r2SCAN+rVV10 predicts that ZrTiN2Cl2 [P21/m] (no spin) has a V/N of 18.3 Å³/atom. r2SCAN+rVV10 predicts that thorium hafnium selenide (ThHfSe$_4$) [P2/m] has a V/N of 29.1 Å³/atom. r²SCAN gives barium platinum oxide (Ba$_2$PtO$_2$) [I4/mmm] a V/N of 20.3 Å³/atom. r²SCAN gives potassium barium iron oxide (KBaFe$_2$O$_4$) [I$\bar{4}$] a V/N of 15.2 Å³/atom. r²SCAN predicts that CeRu2Si2 [I4/mmm] has a V/N of 17.1 Å³/atom. As measured, it has a volume of 17.15 Å³/atom (diffraction). GGA-PBEsol predicts that UAsN [P4/nmm] has a V/N of 17.3 Å³/atom. r2SCAN+rVV10 gives Mg$_2$H$_2$O [P$\bar{3}$m1] a V/N of 9.9 Å³/atom. r²SCAN predicts that NiP2 [P21/c] has a V/N of 13.5 Å³/atom. Experiment gives NiP2 (C2/c) a volume of 14.59 Å³/atom (diffraction). r²SCAN predicts that the Mg-Ni-Pb compound MgNi$_2$Pb [Fm$\bar{3}$m] has a V/N of 15.1 Å³/atom. r²SCAN predicts that TiHgB [P-3m1] has a V/N of 14.1 Å³/atom. PBE+U gives vanadium rhenium chloride (VReCl$_6$) [Pnnm] a V/N of 32.1 Å³/atom. GGA-PBE predicts that Hg$_2$Si$_5$O$_{12}$ [P$\bar{4}$] has a V/N of 32.7 Å³/atom. GGA-PBE predicts that Cs3AuTe [R-3] has a V/N of 64.7 Å³/atom. r2SCAN+rVV10 gives ScCCl [C2/m] a V/N of 16.8 Å³/atom. r²SCAN gives rubidium sodium gadolinium chloride (Rb$_2$NaGdCl$_6$) [P2$_1$/c] a V/N of 30.1 Å³/atom. r²SCAN gives zeta-V$_4$C$_3$ a V/N of 9.7 Å³/atom. r2SCAN+U predicts that Al3BO6 [P-1] has a V/N of 8.6 Å³/atom. r2SCAN+U gives Fe2GeO4 [Fd-3m] a V/N of 10.7 Å³/atom. In the lab, it shows a volume of 10.63 Å³/atom (diffraction). r²SCAN gives lithium rhodium boride (Li$_9$Rh$_7$B$_4$) [Cmmm] a V/N of 11.5 Å³/atom. r²SCAN gives RuP4H4 [C2/c] a V/N of 12.5 Å³/atom. r²SCAN predicts that Na2CdH4 [Fd-3m] has a V/N of 13.3 Å³/atom. r²SCAN gives the Y-Mn-Cu compound YMnCu [Imma] a V/N of 18.4 Å³/atom. r²SCAN predicts that nickel vanadium rhenium oxide (Ni$_2$VReO$_6$) [R3] has a V/N of 10.1 Å³/atom. r2SCAN+rVV10 gives Li2GeC3I4 [P-3m1] a V/N of 25.4 Å³/atom.